DFT results

crystal & space group & case & theory & remark & result & experiment \\
\hline
WSiC2 & P63mc, No. 186 & - & PET-MAD-S 1.6 (machine-learned potential) & - & formation enthalpy 0.23 eV atom⁻¹ & - \\
NbWSe4 & P-6m2, No. 187 & neutral Nb vacancy defect, 24-atom cell, from the pure elements & r2SCAN & doubtful: it includes the strain energy of another functional's geometry & defect formation enthalpy ΔH_f 4.48 eV & - \\
Ga4Al3As7 & R3m, No. 160 & Sn incorporated on the Al sublattice (site 2 of 3), 1 in 9 & r2SCAN & - & substitution energy E_sub 2.10 eV & - \\
BaSr2Sn3O9 & P-3m1, No. 164 & - & PBE & - & formation enthalpy -2.18 eV atom⁻¹ & - \\
Cs2SnBrI5 & I4mm, No. 107 & neutral I vacancy defect (site 2 of 2), 36-atom cell & HSE06 & - & theoretical max. energy gap near E_F 1.718 eV; theoretical E_LUMO − E_HOMO 0.000 eV; total magnetic moment per cell 1 Bohr magnetons; maximum local spin moment 0.098 Bohr magnetons & Cs2SnBrI5 (alloy, Fm-3m): band gap = 1.38 eV (film, optical absorption edge) \\
Ge2SbGaTe5 & P3m1 & As substituting for Te (next to 3 Ga), 5% As & LDA & - & density of states within about 0.4 eV of the Fermi energy 0.320 states/eV per atom & - \\
Sr2HfZrO6 & I4/m, No. 87 & - & HSEsol & - & theoretical max. energy gap near E_F 5.429 eV; theoretical E_LUMO − E_HOMO 5.429 eV & - \\
ordered W0.5Mo0.5S2 & - & Se incorporated on the S sublattice (next to 1 Mo and 2 W) in a sheet, 1 in 24 & HSE06 & doubtful & CBM depth below vacuum 3.78 eV & - \\
TiGa3 & Pm-3m, No. 221 & - & PBEsol & - & density of states within about 0.2 eV of the Fermi energy 0.549 states/eV per atom; ⟨v_F⟩ 5.770 10⁵ m/s & - \\
NiAs-type NiTe (11-20) surface & P63/mmc, No. 194 & 4.0 Å film & PBEsol & - & surface energy σ 0.50 J/m² & - \\
ordered In0.8Ga0.2Sb & R3m, No. 160 & - & PET-OMAD-S (machine-learned potential) & - & bulk elastic modulus 42 GPa & - \\
Au2In3Sn & R3m, No. 160 & - & PBE & - & formation enthalpy -0.16 eV atom⁻¹ & - \\
alpha′-Ag3In & Pm-3m & - & r2SCAN+SOC & doubtful: it includes the strain energy of another functional's geometry & formation enthalpy -0.03 eV atom⁻¹ & - \\
MnFe (110) surface & P4/mmm, No. 123 & 3.4 Å film & PBEsol & doubtful & work function 4.77 eV & - \\
ordered In0.8Al0.2As & Cm, No. 8 & neutral As vacancy defect (site 1 of 5), 30-atom cell, from the pure elements & r2SCAN & doubtful & defect formation enthalpy ΔH_f 3.14 eV & - \\
HfTiGeSi3 & C2, No. 5 & - & MACE-MPA-0 (machine-learned potential) & - & formation enthalpy -0.45 eV atom⁻¹ & - \\